Computed values

| crystal | symmetry | system | method | remark | volume [Å³ per atom] | expt. |
|---|---|---|---|---|---|---|
| eta-AuSn₄ | Ccce | - | GGA-PBEsol | - | 24.9 | AuSn4 (Aea2): volume = 24.84 Å³/atom (diffraction) |
| Eu2Zn2SiGe | P-6m2 | - | GGA-PBEsol | - | 21.0 | - |
| RaMnTeO₆ | P312 | at 4 GPa | GGA-PBEsol | - | 14.5 | - |
| IrF₂I₂ | Cmmm | - | rVV10 | doubtful: it relaxed to a cell whose proportions differ from the given one's by over 8% | 20.9 | - |
| In2Ga2N3As | Pm | - | r²SCAN | - | 18.0 | - |
| TiNb4C4 | I4/m | +1% uniaxial strain along [110] | r²SCAN | - | 12.3 | - |
| AuMnS₂ | C2/c | - | MACE-MPA-0 (machine-learned potential) | - | 19.2 | - |
| cubic CaVO₃ | - | - | r2SCAN+rVV10 | - | 10.7 | - |